Simulation summary

When Sn2Si2CGe3 (Cmm2) (+4.5% shear strain between [001] and [010]) is calculated with HSE06 hybrid DFT, the theoretical Eg is 0.0 eV.

We ran r2SCAN meta-GGA on CaGaF5 (C2/m) and found that its cell volume per atom is 14 Å3/atom.

When TiTaSTe₃ (P3m1) is calculated with HSE06+D3(BJ), the E_form is -0.8 eV atom⁻¹.

When ZnFeCr₃AlSe₈ (R3m) is calculated with MACE-MPA-0 (machine-learned potential) (remark: not the ground state; without LO-TO splitting), the highest Γ-point phonon frequency is 295 cm⁻¹.

When SrFe₂Se₆ (P-31m) is calculated with rev-vdW-DF2, the net magnetization is 0.2 μB per atom.

When Ga₂Te₅ (I4/m) (uniaxial [100] strain of +3%, laterally clamped) is calculated with mBJ, the theoretical Eg is 1.5 eV. Experimentally, Ga2Te5 (I4/m) has a smallest direct gap of 1.36 eV (film, optical absorption corrected for scattering).

We ran DFT (PBEsol) on BaAg2MnS4 (I222) and found that its cell volume per atom is 22 Å3/atom.

We ran PBE0 on LiReO₄ (I4₁cd) and found that its elastic constant C33 is 41.69 GPa, its elastic constant C44 is 16.04 GPa, its VRH Poisson's ratio is 0.299, its polycrystalline longitudinal sound velocity is 3.001 km s⁻¹, its transverse wave speed cT in a polycrystalline solid is 1.607 km s⁻¹ and its θD from the mean sound velocity is 215.9 K.

We ran HSE06+D3(BJ) on ReSSe (P3m1) and found that its theoretical Eg is 0.0 eV. Experiment gives ReSSe (alloy, P-1) an optical gap of 1.39 eV (exciton peak in optical absorption).

When Pb2RuTaO6 (P4/mmm) (+2% biaxial strain in the (110) plane) is calculated with r²SCAN+rVV10, the average DOS within approximately ±0.2 eV of the Fermi level is 0.212 states/eV per atom, the spin polarization around the Fermi energy is -93.74 % and the largest on-site spin moment is 0.775 μB.

We ran TASK on ruthenocene (C₁₀H₁₀Ru) and found that its electron effective mass m* is 2.06 m_e.

When C22H18O2 (P-1) (at 2 GPa) is calculated with PBEsol+D3(BJ) (remark: doubtful), the reciprocal of the direction-averaged inverse hole effective mass is 3.775 m_e.

We ran BLYP on RuAlC (P21/m) and found that its average DOS within approximately ±0.4 eV of the Fermi level is 0.362 states/eV per atom.

We ran rMS-RPBEl on TiV3C3 (R3m) and found that its average DOS within approximately ±0.2 eV of the Fermi level is 0.679 states/eV per atom.

When Ti₅Mo₄Ir (P4/mmm) is calculated with r²SCAN-L, the E_form is -0.2 eV atom⁻¹.

When C₂As₂F₁₂N₂Te₄ (P2₁/c) (at 1 gigapascals) is calculated with HISS (remark: doubtful), the reciprocal of the direction-averaged inverse hole effective mass is 3.631 m_e.

When In₂SbAs (P-4m2) (-1% strain applied along the [110] axis) is calculated with DFT (PBEsol), the elastic strain energy is 0.295 meV atom⁻¹ and the longitudinal stress in uniaxial tension (+) or compression (−) is -0.346 GPa.

We ran MS0 on Ti₃Nb₃Au₂ (R32) and found that its E_form is -0.4 eV atom⁻¹.

When Sr₂Ni₂As₂N (C2/m) is calculated with r²SCAN+rVV10, the theoretical Eg is 0.0 eV.

When Mg₄Zn₂S₃Te₃ (P3m1) (at 3 gigapascals) is calculated with HSE06 hybrid DFT, the electron effective mass m* is 0.24 m_e.

When AgCuHgGeTe₄ (C2) (chemically ordered, C2) is calculated with r2SCAN meta-GGA (remark: doubtful: it includes the strain energy of another functional's geometry), the E_form is -0.1 eV atom⁻¹.

When Mg₄Ta₂Pd₃Ir₃ (P4/mmm) is calculated with DFT (PBEsol), the incompressibility is 146 GPa.

We ran r²SCAN+rVV10 on 1T-SiTe2 (P-3m1) (-1.5% uniaxial strain along [11-20]) and found that its average DOS within approximately ±0.2 eV of the Fermi level is 0.393 states/eV per atom and its mean carrier speed at the Fermi energy is 5.302 10⁵ m/s.

When Pb₂Li₂STeF₂ (P4mm) (using the Ba₂Li₂STeF₂ cell parameters) is calculated with HSE06+BSE, the median photon energy of the optical transitions is 3.819 eV.

We ran r2SCAN meta-GGA on Pd8Ge (I4/mmm) and found that its E_form is -0.2 eV atom⁻¹.

We ran revTPSS on MoCr₅ (Cmmm) (remark: doubtful: it includes the strain energy of another functional's geometry) and found that its E_form is 0.1 eV atom⁻¹.

We ran DFT (PBEsol) on CuAu-ordered Ga₂PAs ((001)-plane biaxial strain: +2%, cell clamped out of plane) (remark: doubtful) and found that its n_avg (long-wavelength limit, mean over directions) is 3.655.

When GeS₂ (P2₁/c) is calculated with GW (G0W0@r²SCAN), the theoretical Eg (direct) is 3.999 eV.

When PuSi3 (Pm-3m) is calculated with r2SCAN meta-GGA (remark: not the ground state; doubtful; without LO-TO splitting), the highest Γ-point phonon frequency is 275 cm⁻¹.

When Cu₂MnSiS₃Se (Cm) (at 5 gigapascals) is calculated with HSE06 hybrid DFT, the theoretical Eg is 2.3 eV.

When In₃GaTeSe₂S (Pm) is calculated with HSE06+D3, the cell volume per atom is 30 Å3/atom.

When RbMg4Sb3 (P4/mmm) (+1% uniaxial strain along [001]) is calculated with HSE06 hybrid DFT, the theoretical Eg is 1.4 eV.